Calculated properties

compound	space group	case	measured	method	remark	result
KAuS$_{5}$	Ibam	-	volume = 24.59 Å³/atom (diffraction)	PET-OMat-S (machine-learned potential)	-	atomic volume 28.0 A^3/atom
2H-WSe2	P63/mmc	+3.6% biaxial strain in the (0001) plane, other dimensions held	unstrained WSe2 (2H, P63/mmc): smallest direct gap = 1.71 eV (77 K, A exciton transition energy, exciton binding not added)	PBE+D3(BJ)	-	calculated lowest direct bandgap 1.183 eV
ScSbSTe2	-	sheet	-	r2SCAN	doubtful	ionisation energy 5.32 eV
ordered Sc$_{0.5}$Al$_{0.5}$N	P3m1	-	-	r2SCAN	without LO-TO splitting	maximum zone-center phonon frequency (no LO-TO splitting) 771 cm-1
BiSbSeTe$_{2}$	Imm2	-	-	r2SCAN	-	near-Fermi-level density of states (DOS, window half-width ≈ 0.2 eV) 0.601 states/eV per atom
ordered PdTe$_{0.5}$Se$_{0.5}$S	Pc	under uniaxial strain of +1.2% in the [001] direction	-	r2SCAN	-	cell parameter a 5.705 angstrom; lattice parameter b 5.846 angstrom; mass density 5.726 g/cm3; average nearest-neighbor distance 2.336 angstrom; minimum distance from S to its nearest neighbors 2.263 angstrom; longest S bond length in the first coordination shell 2.428 angstrom
ordered Hf$_{0.75}$Zr$_{0.25}$O$_{2}$	Amm2	-	-	r2SCAN	doubtful	harmonic average of the effective mass of holes over crystal directions 1.622 mₑ
TiWAl	Fmm2	under uniaxial strain of -2.4% in the [010] direction	-	PBEsol	-	cell parameter a 4.626 angstrom; lattice parameter b 13.63 angstrom; c lattice constant 8.834 angstrom; mass density 9.256 g/cm3; average nearest-neighbor distance 2.653 angstrom; minimum distance from Ti to its nearest neighbors 2.656 angstrom
ordered Sc$_{0.25}$Al$_{0.75}$BN$_{2}$	Pm	-	-	PET-OMAD-S+D3(BJ) (machine-learned potential)	without LO-TO splitting	maximum zone-center phonon frequency (no LO-TO splitting) 1333 cm-1
TiNiSi$_{2}$	P4/mmm	+2% (001) biaxial strain	-	PET-OMat-S (machine-learned potential)	-	ΔE vs. the undeformed cell 6.284 meV per atom; average in-plane stress (σ$_{xx}$ + σ$_{yy}$)/2 (tensile > 0) 3.824 GPa
InGa$_{2}$PAs$_{2}$	Imm2	-	-	PET-OMat-S (machine-learned potential)	-	Hill shear modulus 34.30 GPa; Young's modulus (Voigt–Reuss–Hill average) 86.53 GPa; Hill-averaged Poisson ratio 0.261; empirically estimated Vickers hardness 5.180 GPa; polycrystalline longitudinal elastic wave velocity v$_{l}$ 4.657 km/s; polycrystalline transverse sound velocity 2.647 km/s
delta-AuSn	P6$_{3}$/mmc	under 2 GPa	-	revTPSS	-	near-Fermi-level density of states (DOS, window half-width ≈ 0.2 eV) 0.317 states/eV per atom; average v$_{F}$ 11.36 10⁵ m/s
Ba$_{2}$BiTaO$_{6}$	Pmm2	+4.5% (100) biaxial strain	-	vdW-DF2	-	atomic volume 20.4 A^3/atom
NiCo2Si3	P4/mmm	-	-	PBEsol	-	ρ$_{0}$ × λ (∥ c) 14.78 10⁻¹⁶ Ω m²
GeSb2Se2Te2	-	sheet, +0.75% uniaxial strain along a shortest lattice vector	-	PBEsol	-	ΔE vs. the undeformed cell 0.238 meV per atom; uniaxial stress (tension positive) 0.642 N/m
Cr$_{4}$Ir$_{7}$Ge$_{6}$	Im$\bar{3}$m	-	-	PBE	-	formation energy from the elements -0.15 eV atom⁻¹